At the DFT-LDA level, Ag3Cu3N2 (P-4m2, tetragonal) shows a hole effective mass mh* harmonically averaged over directions of 0.259 m0.

According to DFT (PBEsol), Sr2TiRuO6 (P4/mmm, tetragonal) (ε = +3% along [100], all other strain components zero) has a calculated bandgap energy of 0.00 eV.

According to SCAN, ordered Ta0.5Nb0.5B (Amm2, orthorhombic) has a D(E) averaged from about 0.2 eV below to about 0.2 eV above EF of 0.206 states/eV per atom and an average vF of 6.318 10⁵ m/s.

At the r2SCAN+rVV10 level, Cr2OTeI2 (Pmm2) shows an a-axis lattice constant of 3.503 Å, a lattice parameter b of 5.222 Å, a c of 8.400 Å, a calculated density of 5.418 g cm⁻³ and a mean nearest-neighbour distance of 2.480 Å.

According to Stillinger-Weber (force field), ordered ZnS0.5Se0.5 (P3m1, trigonal) (-3.6% (0001) biaxial strain) has an average volume per atom of 20.5 Å3/atom.

At the r2SCAN meta-GGA level, ordered Ga0.75Al0.25As (P3m1, trigonal) (uniaxial strain ∥ [0001]: +3.6%) shows a lowest zone-centre optic mode frequency (negative when imaginary) of 56.53 cm-1.

At the DFT (PBEsol) level, WCo2Al (Fm-3m, cubic) (non-spin-polarized) shows an a-axis lattice constant of 5.815 Å, a calculated density of 11.10 g cm⁻³ and a mean nearest-neighbour distance of 2.518 Å.

According to PET-MAD-S 1.6 (machine-learned potential), B4PN3 (P-43m, cubic) has an average volume per atom of 7.4 Å3/atom.

According to r2SCAN meta-GGA, CuAgCr2Ti2S8 (Imm2, orthorhombic) has an average volume per atom of 18.3 Å3/atom.

At the DFT (PBEsol) level, ordered Sn1.5Si1.5C2 (P1, triclinic) shows a calculated density of 5.049 g cm⁻³, a mean nearest-neighbour distance of 1.914 Å, an a-axis lattice constant of 3.245 Å, a lattice parameter b of 4.598 Å, a c of 11.02 Å and a mean distance between the carbon site and the 4 closest atoms of 1.910 Å.

According to DFT-LDA, ordered SnS0.25Se0.25Te0.5 (Pm, monoclinic) (+0.8% (001) biaxial strain) has an E_strained − E_unstrained of 0.551 meV per atom and a mean in-plane normal stress in the tension-positive convention of 0.442 GPa.

In the lab, Co2FeSi (Fm-3m) shows an ordered moment of 2.6 μB (L2_1 full Heusler, for Fe, 300 K, XMCD at L2). At the DFT (PBE) level, L21 Co2FeSi shows a maximum spin magnetic moment on a single atom of 2.774 μ_B, a Poisson's ratio νH in the Hill approximation of 0.311, a polycrystalline longitudinal elastic wave velocity vl of 6.538 km/s, a polycrystalline transverse sound velocity of 3.424 km/s and a Debye temperature from elastic wave velocities of 510.9 K.